Calculated properties

We ran r²SCANh on Cu2HfGa (Fm-3m) and found that its calculated energy gap is 0.00 eV.
We ran G0W0 with spin-orbit coupling on InF (Pbcm) and found that its calculated energy gap is 1.52 eV.
When La5V3O7S6 (Pmmn) is calculated with hybrid DFT (HSE06), the calculated energy gap is 0.00 eV.
We ran hybrid DFT (HSE06) on In24GeSi23O72 (P312) and found that its calculated energy gap is 4.31 eV.
We ran HSE06+D3 on PbSnTeSe (R3m) and found that its calculated energy gap is 0.34 eV.
When InGa2Te3 (C2/m) is calculated with DD-r²SCANH with spin-orbit coupling, the calculated energy gap is 1.72 eV.
When In3AsTe3 (Cm) is calculated with hybrid DFT (HSE06), the calculated energy gap is 0.44 eV.
When Ga7Re(BF4)8 (P1) is calculated with hybrid DFT (HSE06), the calculated energy gap is 3.28 eV.
We ran DFT (r2SCAN) on Sc3P2S (Immm) and found that its calculated energy gap is 0.00 eV.
When Bi3AsTe3S3 (R3m) is calculated with hybrid DFT (HSE06) (remark: without spin-orbit coupling), the calculated energy gap is 0.40 eV.
We ran DFT (r2SCAN) on MnPtSb (F-43m) and found that its calculated energy gap is 0.00 eV.
We ran hybrid DFT (HSE06) on K2Pd3Se4 (Fddd) and found that its calculated energy gap is 1.52 eV.
When PtSn7W8O32 (C2) is calculated with hybrid DFT (HSE06), the calculated energy gap is 2.05 eV.
When defect chalcopyrite CdIn2Te4 is calculated with DD-RSH-CAM with spin-orbit coupling, the calculated energy gap is 1.61 eV. Experiment gives it a band gap of 1.15 eV (indirect).
We ran hybrid DFT (HSE06) on Zn2TaN3 (Pmc21) and found that its calculated energy gap is 1.91 eV. When Zn2TaN3 (alloy, P63mc) is measured, the band gap is 2.4 eV (film, UV-Vis absorption).
We ran hybrid DFT (HSE06) on KCdZn2(BO3)2F (P-31c) and found that its calculated energy gap is 4.64 eV.
When CaHg16Be15Te32 (I-4) is calculated with HSEsol, the calculated energy gap is 1.80 eV.
We ran hybrid DFT (HSE06) on AgHg2InTe4 (I-4) and found that its calculated energy gap is 0.45 eV.
When BiAsTeSe2 (R3m) is calculated with hybrid DFT (HSE06), the calculated energy gap is 0.46 eV.
We ran DFT (r2SCAN) on Sb5Se5S2 (C2/m) and found that its calculated energy gap is 0.00 eV.
We ran hybrid DFT (HSE06) on LaSi3N5 (P2_12_12_1) and found that its calculated energy gap is 4.72 eV. In experiments on LaSi3N5 (P212121), the optical gap is 4.5 eV (as the onset of absorption, at an unstated temperature, by diffuse reflectance).
We ran DD-r²SCANH with spin-orbit coupling on BaBi2O4 (C2/m) and found that its calculated energy gap is 4.29 eV.
When CaMn2F6 (P4_2/mnm) is calculated with hybrid DFT (HSE06), the calculated energy gap is 5.23 eV.
When 1T'-TaTe2 is calculated with r²SCAN+rVV10, the calculated energy gap is 0.00 eV. When it is measured, the band gap is 0 eV (metallic, no gap).
We ran DFT (r2SCAN) on Mg4Te3Se (Pm-3m) and found that its calculated energy gap is 0.97 eV.
When TmAuW2O8 (P2/c) is calculated with an optimally tuned hybrid (remark: 4f levels left out), the calculated energy gap is 2.90 eV.
When CdMnI4 (C2/m) is calculated with r²SCAN+rVV10, the calculated energy gap is 1.82 eV.
When Ti36Ni (P-3m1) (treated as non-magnetic) is calculated with DFT (r2SCAN), the calculated energy gap is 0.00 eV.
We ran DFT (r2SCAN) on MnTe7Se8O32 (P1) and found that its calculated energy gap is 1.76 eV.
When CsWBr6 (I-4m2) is calculated with DFT (r2SCAN), the calculated energy gap is 0.27 eV.
When KScSe2 (R-3m) is calculated with hybrid DFT (HSE06), the calculated energy gap is 2.29 eV.
We ran DFT-PBEsol on CoCu47Sn16 (Cm) and found that its calculated energy gap is 0.00 eV.